Simulation summary

* TaW2 (space group No. 69): PBEsol electronic density of states near the Fermi level (within about 0.2 eV) 0.442 states/eV per atom, mean Fermi velocity ⟨vF⟩ 7.942 10⁵ m/s
* (11-20)-oriented AlB2-type niobium diboride surface, 7.7 Å slab: LDA (remark: doubtful: it includes the strain energy of another functional's geometry) surface formation energy 3.2 J/m2
* Sr2PdO3 (space group Immm), neutral O vacancy (next to 2 Pd), 30-atom cell, from the pure elements: LDA (remark: doubtful: it includes the strain energy of another functional's geometry) formation energy 3.8 eV
* InGa5As2Sb4 (space group No. 156), v_Ga⁰ (site 4 of 5), 36-atom simulation cell, with respect to the elemental phases: PBEsol+D3(BJ) (remark: doubtful: it includes the strain energy of another functional's geometry) formation energy 2.3 eV
* calcium zirconium sulfide (space group No. 155): WC calculated bandgap 1.4 eV
* sodium manganese dioxide (space group No. 13), v_Mn⁰, 32-atom simulation cell, with respect to the elemental phases: r²SCAN (remark: doubtful: it includes the strain energy of another functional's geometry) formation energy 5.8 eV
* (11-20)-oriented alumina surface (space group No. 148), 9.6 Å slab: PBE0@PBE IP 9.0 eV
* cesium nickel chloride (space group No. 194): r2SCAN+rVV10 mean atomic volume 26 Å³/atom [experiment: volume 25.93 Å³/atom (100 K, diffraction)]